DFT results

We ran DFT-r2SCAN on MgZrO3 (space group Cm) (-1.2% biaxial strain in the (001) plane) and found that its average volume per atom is 11.9 A^3/atom.

When rhombohedral MgSnP₂ (space group R3m, rhombohedral) is calculated with DFT-r2SCAN, the average volume per atom is 25.0 A^3/atom.

We ran PBE+D3(BJ) on tetragonal Sn₂CO₂ (space group I4̄m2, tetragonal) and found that its average volume per atom is 14.5 A^3/atom.

We ran SCAN on hexagonal SiGe (space group P6̄m2, hexagonal) and found that its average volume per atom is 21.1 A^3/atom.

When tetragonal Sr₂HfZrO₆ (space group P4/mcc, tetragonal) is calculated with SevenNet-l3i5 (machine-learned potential), the average volume per atom is 14.2 A^3/atom.

When HfTa2C3 (space group Cmcm) is calculated with DFT-PBEsol, the average volume per atom is 11.3 A^3/atom.

When orthorhombic CaFe₂O₄ (space group Cmcm, orthorhombic) ([001] axis strained uniaxially by +1%) is calculated with rigid-ion Morse (force field), the average volume per atom is 10.4 A^3/atom.

When orthorhombic RbVCrO₆ (space group Imma, orthorhombic) is calculated with PET-OMat-S (machine-learned potential), the average volume per atom is 13.5 A^3/atom.

When NaH (space group Fm-3m) is calculated with DFT-PBEsol, the average volume per atom is 13.7 A^3/atom. Experimentally, it has a volume of 14.53 Å³/atom (diffraction).

When Sr2HfRuO6 (space group P4/mbm) (-1% biaxial strain in the (001) plane) is calculated with DFT (LDA), the average volume per atom is 12.1 A^3/atom.

When cubic AlB₃As₄ (space group P4̄3m, cubic) (-3% (001) biaxial strain) is calculated with RPBE+D3, the average volume per atom is 15.6 A^3/atom.

We ran DFT-PBE on cubic Al₄SbAs₃ (space group P4̄3m, cubic) (+2.25% (001) biaxial strain) and found that its average volume per atom is 25.7 A^3/atom.

When RbI3 (space group I4/mmm) is calculated with DFT-PBEsol, the average volume per atom is 40.8 A^3/atom.

When orthorhombic SrZnF₄ (space group Cmc2₁, orthorhombic) is calculated with r2SCAN+rVV10, the average volume per atom is 13.4 A^3/atom. Experimentally, SrZnF4 (I41/a) has a volume of 14.42 Å³/atom (diffraction).

When rhombohedral W₂Si₃C₅ (space group R3m, rhombohedral) ([0001] axis strained uniaxially by +2%) is calculated with DFT-PBEsol, the average volume per atom is 11.4 A^3/atom.

We ran DFT-r2SCAN on stishovite (SiO₂) and found that its average volume per atom is 7.8 A^3/atom. Experiment gives it a volume of 7.77 Å³/atom (diffraction).

We ran DFT-PBE on WGeSi2O8 (space group Pm) and found that its average volume per atom is 9.2 A^3/atom.

We ran DFT-PBEsol on alpha-cristobalite-like CO₂ and found that its average volume per atom is 7.6 A^3/atom. As measured, CO2 (Pa-3) has a volume of 14.82 Å³/atom (150 K, diffraction).

When Sm-type Li is calculated with DFT-PBEsol, the average volume per atom is 20.2 A^3/atom. Experimentally, it has a volume of 21.06 Å³/atom (20 K, diffraction).

When monoclinic Ir₂Pt₂GeSi₃ (space group Pm, monoclinic) ([100] axis strained uniaxially by +3%) is calculated with DFT-PBEsol, the average volume per atom is 14.9 A^3/atom.

We ran DFT-PBE on tetragonal In₃N₂Sb (space group I4̄m2, tetragonal) and found that its average volume per atom is 21.6 A^3/atom.

When monoclinic BiVTe₄ (space group C2/m, monoclinic) is calculated with DFT-PBEsol, the average volume per atom is 28.2 A^3/atom.

We ran PBE+U on monoclinic MnFe₂F₉ (space group C2/m, monoclinic) and found that its average volume per atom is 14.9 A^3/atom.

When orthorhombic NaCaAsO₄ (space group Pnma, orthorhombic) is calculated with DFT-PBE, the average volume per atom is 14.8 A^3/atom. Experiment gives it a volume of 14.32 Å³/atom (173 K, diffraction).

When orthorhombic HfGe₂SiO₈ (space group Pmmm, orthorhombic) is calculated with SevenNet-l3i5 (machine-learned potential), the average volume per atom is 10.2 A^3/atom.

When In2AsSb (space group P4mm) (started as P4mm) is calculated with PBE+rVV10L, the average volume per atom is 26.2 A^3/atom.

When monoclinic Sn₈Se₇Te (space group C2/m, monoclinic) is calculated with PET-OMAD-S (machine-learned potential), the average volume per atom is 26.9 A^3/atom.

When trigonal CdZnS₂ (space group P3m1, trigonal) ([0001] axis strained uniaxially by -3.6%) is calculated with DFT-PBE, the average volume per atom is 22.6 A^3/atom.

When monoclinic Ge₃Si₅C₄ (space group Pm, monoclinic) (+1.6% (100) biaxial strain) is calculated with DFT-PBE, the average volume per atom is 14.0 A^3/atom.

When rhombohedral Mo₂N (space group R3̄m, rhombohedral) ([0001] axis strained uniaxially by -0.75%) is calculated with DFT-PBEsol, the average volume per atom is 11.7 A^3/atom. As measured, unstrained Mo2N (I41/amd) has a volume of 11.76 Å³/atom (diffraction).

We ran PET-OMat-S (machine-learned potential) on orthorhombic AlTa₂C₃ (space group Cmcm, orthorhombic) and found that its average volume per atom is 10.8 A^3/atom.

We ran PET-OMAD-S (machine-learned potential) on trigonal HgBiS₂ (space group P3m1, trigonal) and found that its average volume per atom is 27.3 A^3/atom.